Computed values

PBE+D3(BJ) predicts that the zinc tin oxide ZnSn₃O₄ [P4mm] (at 1.5 GPa) has a V/N of 16.3 Å³/atom.

DFT-LDA predicts that the nickel osmium chloride NiOsCl₆ [C2] has a V/N of 20.1 Å³/atom.

DFT-LDA gives the strontium hafnium titanium oxide Sr₂HfTiO₆ [Amm2] a V/N of 12.6 Å³/atom.

r²SCAN gives NbW [Cmmm] a V/N of 16.8 Å³/atom.

r²SCAN+D3(BJ)-ATM gives AgScSb2O7 [I-4m2] (at 2.5 GPa) a V/N of 13.6 Å³/atom.

GGA-PBEsol gives intermetallic Li₃Pb [Fm-3m] a V/N of 18.1 Å³/atom. As measured, it has a volume of 18.69 Å³/atom (diffraction).

GGA-PBEsol gives the indium gallium aluminum nitride In₂GaAlN₄ [P3m1] a V/N of 13.4 Å³/atom.

GGA-PBE gives diplatinum silicide (Pt₂Si) [Fm-3m] a V/N of 15.8 Å³/atom. Experimentally, Pt2Si (I4/mmm) has a volume of 15.49 Å³/atom (diffraction).

GGA-PBEsol gives the gold copper oxide AuCu₃O₂ [R-3m] a V/N of 13.8 Å³/atom.

GGA-PBEsol predicts that Be₂Zn₂S₃Se [P3m1] has a V/N of 17.4 Å³/atom.

GGA-PBE gives the indium gallium aluminum antimonide In₂GaAlSb₄ [Pm] a V/N of 33.0 Å³/atom.

GGA-PBEsol predicts that YAgOTe [P3m1] has a V/N of 22.3 Å³/atom.

r²SCAN gives WMoN2 [P3m1] (+1% biaxial strain in the (0001) plane) a V/N of 10.3 Å³/atom.

PET-OMat-S (machine-learned potential) predicts that thortveitite-type magnesium diarsenate (-2% uniaxial strain along [100]) has a V/N of 12.2 Å³/atom. Measurements on unstrained Mg2As2O7 (C2/m) find a volume of 11.77 Å³/atom (diffraction).

GGA-PBEsol gives the niobium hafnium oxide NbHf₃O₈ [C222] a V/N of 13.6 Å³/atom.

PBE+D3(BJ) predicts that rock-salt silver monochloride [Fm-3m] (+2.4% biaxial strain in the (111) plane) has a V/N of 21.3 Å³/atom. When unstrained AgCl (Fm-3m) is measured, the volume is 21.33 Å³/atom (diffraction).

GGA-PBEsol predicts that Zr₃SiO₈ [P2/m] has a V/N of 11.5 Å³/atom.

PET-OMAD-S+D3(BJ) (machine-learned potential) predicts that the lithium copper oxide LiCuO₂ [C2/m] (at 10 GPa) has a V/N of 8.0 Å³/atom.

GGA-PBE gives LN-type zinc metatitanate (+1% uniaxial strain along [1-100]) a V/N of 10.7 Å³/atom.

GGA-PBEsol predicts that the scandium indium gallium nitride ScInGaN₃ [Cm] (+0.8% biaxial strain in the (100) plane) has a V/N of 13.7 Å³/atom.

rSCAN gives intermetallic Fe₃Co₂Pt [P-3m1] a V/N of 12.4 Å³/atom.

PET-OMat-S (machine-learned potential) predicts that intermetallic Ba₂AgAuBi₂ [P-6m2] (-2% uniaxial strain along [0001]) has a V/N of 33.7 Å³/atom.

PBE+U predicts that the mercury zinc sulfide HgZnS₂ [P3m1] (-3.6% biaxial strain in the (0001) plane) has a V/N of 22.4 Å³/atom.

PET-OMat-S (machine-learned potential) predicts that AuCuSn2 [P3m1] (+1% uniaxial strain along [0001]) has a V/N of 21.7 Å³/atom.

GGA-PBEsol predicts that In2TlScCl6 [Fm-3m] (at 8 GPa) has a V/N of 25.6 Å³/atom.

r²SCAN gives Zr₂CAl MAX phase a V/N of 17.4 Å³/atom.

PET-MAD-S 1.6 (machine-learned potential) gives the sodium lithium fluoride Na₄LiF₅ [I4/mmm] a V/N of 11.5 Å³/atom.

GGA-PBEsol predicts that intermetallic Fe₃CoPt₃ [Cm] has a V/N of 13.0 Å³/atom.

r²SCAN gives the scandium cadmium silicide ScCdSi [P-6m2] a V/N of 18.8 Å³/atom.

PET-OMAD-S (machine-learned potential) predicts that Sc3InBN5 [I4mm] has a V/N of 10.9 Å³/atom.

revPBE gives the copper zinc oxide CuZnO₂ [P-4m2] a V/N of 12.4 Å³/atom.

DFT-LDA gives rock-salt InAs [Fm-3m] a V/N of 22.1 Å³/atom. Measurements on InAs (F-43m) find a volume of 27.79 Å³/atom (diffraction).